Q: What does HSE06 give for the (110) surface of hafnium zirconium niobium nitride (HfZr2NbN4) in #123 (6.7 Å thick)?
A: The electron work function is 2.1 eV.

Q: What does SOGGA11 give for Nb4Co3 in P6/mmm?
A: The mean atomic volume is 15 Å^3/atom.

Q: What does r2SCAN+rVV10 give for a sheet of Nb3TeCl7 in P-3m1 (1 layer) (remark: doubtful)?
A: The VBM depth below vacuum is 5.7 eV.

Task: estimate the RS-DDH result for Hg substituting for Ga in Mg2GaSbN4 in Pmn21 (1 in 4) (remark: doubtful).
Answer: calculated widest DOS gap near the Fermi level EF 1.273 eV

Q: What does GGA-PBEsol give for the (001) surface of Al in Fm-3m (10.0 Å film)?
A: The DOS near EF (about ±0.2 eV) is 0.451 states/eV per atom.

Q: What does r²SCAN give for Re_Ga in corundum-type gallium oxide (1 in every 16 substituted) (remark: doubtful: differences from other cells or methods may come from unequal k-meshes, smearings or other settings)?
A: The max. atomic spin moment ms is 1.274 Bohr magnetons.

Task: estimate the HSE06 result for N_P (site 3 of 3) in In3Al2P3Sb2 in #8 (1 in every 9 substituted).
Answer: calculated widest DOS gap near the Fermi level EF 0.604 eV and calculated electronic gap between occupied and empty levels 0.604 eV

Task: estimate the GGA-PBEsol result for the (100) surface of ScPd4Au intermetallic in #65 (6.0 Å thick).
Answer: surface energy per unit area 1.8 J/m^2

Task: estimate the r²SCAN result for Ru_Ge in D019 Fe3Ge (1 in every 6 substituted).
Answer: cell length a 5.150 angstrom, unit-cell parameter c 4.301 angstrom, average nearest-neighbor distance at the 12-coordinate dopant site 2.637 angstrom and volumetric strain based on volume per atom 0.947 %

Q: What does r²SCAN give for Ga_Nb (12-fold site) in niobium telluride (Nb5Te4) in #87 (1 in every 25 substituted) (remark: doubtful: the cells may differ in a second way, such as a distortion that only some of them made, so their differences needn't come from the stated change)?
A: The average nearest-neighbor distance at the 12-coordinate dopant site is 2.854 angstrom.

Task: estimate the Stillinger-Weber (force field) result for CdHg4SSe4 in #119.
Answer: elastic tensor component C44 26.15 GPa, Hill-averaged Poisson ratio 0.323, polycrystalline P-wave velocity 3.320 km s⁻¹, S-wave velocity of the polycrystalline material 1.697 km s⁻¹ and θD from the mean sound velocity 187.7 K

Q: What does MS-PBEl give for Cu2SiSSe2 (100) in #36 (11.4 Å thick)?
A: The calculated VBM–CBM gap is 1.6 eV.

Q: What does HSE06 give for the (11-20) surface of CoCu2Al3 intermetallic in #156 (6.8 Å thick)?
A: The electron work function is 4.2 eV.

Task: estimate the HSE06 result for neutral H_i in calcium rhodium nitride (Ca2RhN2) in #139 (relative to the pure elements, supercell of 25 atoms) (remark: doubtful: it includes the strain energy of another functional's geometry).
Answer: E_f -0.1 eV

Task: estimate the GGA-PBEsol result for Y_La in MgLa2Zn intermetallic in #123 (1 in every 16 substituted).
Answer: substitution energy 0.0 eV

Q: What does GGA-PBEsol give for neutral Zn_Ti (site 2 of 4) in Ti9ZnIn2 intermetallic in #123 (relative to the pure elements, supercell of 24 atoms)?
A: The E_f is 0.2 eV.

Task: estimate the HSE06 result for a neutral Al vacancy (site 1 of 3) in In2GaAl3P6 in Pm (24-atom cell).
Answer: calculated widest DOS gap near the Fermi level EF 1.221 eV, calculated electronic gap between occupied and empty levels 0.000 eV, total spin moment per cell 1 Bohr magnetons and max. atomic spin moment ms 0.443 Bohr magnetons

Q: What does HSE06+D3(BJ) give for niobium tungsten molybdenum sulfide (NbW2Mo2S10) in #8?
A: The DOS near EF (about ±0.4 eV) is 0.169 states/eV per atom.

Q: What does M06-HF give for Ag3TeSeS2F in #8?
A: The median energy of optical transitions is 11.80 eV.

Q: What does HSE06 give for a neutral Zn-on-Sn antisite (site 2 of 3) in Sr2CaZn3Sn4 in P-4m2 (30-atom cell, from the pure elements) (remark: doubtful: it includes the strain energy of another functional's geometry)?
A: The E_f is 0.3 eV.

Task: estimate the HSE06 result for a thin film exposing the (111) face of K2TcCl6 (potassium hexachlorotechnetate) (approximately 11 Å thick).
Answer: electron work function 5.9 eV

Task: estimate the MACE-MPA-0 (machine-learned potential) result for WRh3 intermetallic in #139.
Answer: mean atomic volume 15 Å^3/atom
Experimentally, WRh3 (P63/mmc) has a volume of 14.00 Å³/atom (diffraction).

Task: estimate the GGA-PBEsol result for neutral Va_Ga in Mg5Rh4Ga2 intermetallic in #2 (relative to the pure elements, supercell of 33 atoms).
Answer: E_f 2.9 eV

Task: estimate the HSE06 result for Zr2ScIr6Co3 intermetallic in #12 (remark: doubtful: it relaxed to a cell whose proportions differ from the given one's by over 8%).
Answer: DOS near EF (about ±0.4 eV) 0.260 states/eV per atom, electron spin polarization in an energy window around EF -17.51 % and max. atomic spin moment ms 2.502 Bohr magnetons

Q: What does r2SCAN+D3(BJ)-ATM give for neutral Bi_Sn in In9Sn2Bi intermetallic in #123 (24 atoms per supercell) (remark: doubtful: the cells may differ in a second way, such as a distortion that only some of them made, so their differences needn't come from the stated change)?
A: The DOS near EF (about ±0.4 eV) is 0.468 states/eV per atom.

Task: estimate the GGA-PBEsol result for V3Mo2Ru intermetallic in #123.
Answer: formation energy from the elements -0.2 eV/atom

Q: What does LDA give for the (110) surface of Rb4Hg2O in C2/m (12.3 Å film)?
A: The electron work function is 2.0 eV.

Task: estimate the AM05 result for the (010) surface of TaNbMoP3 in Cm (9.8 Å film).
Answer: electron work function 4.0 eV

Task: estimate the r²SCAN result for Ba_Sr (3-fold site) in strontium arsenide (Sr5As3) in #193 (1 in every 20 substituted).
Answer: DOS near EF (about ±0.4 eV) 0.250 states/eV per atom

Task: estimate the r²SCAN result for delta-NbNi3.
Answer: formation energy from the elements -0.3 eV/atom
Experimentally, NbNi3 (Pmmn) has a formation enthalpy of -0.33 eV per atom (give or take 0.049, by calorimetry).

Q: What does GGA-PBEsol give for the (001) surface of Y2OS2 in P21/c (10.1 Å film)?
A: The surface energy per unit area is 0.9 J/m^2.

Q: What does r²SCAN give for neutral Va_Cr (site 2 of 2) in barium chromium sulfide (Ba3Cr2S6) in #167 (relative to the pure elements, supercell of 44 atoms) (remark: not the ground state)?
A: The E_f is 5.6 eV.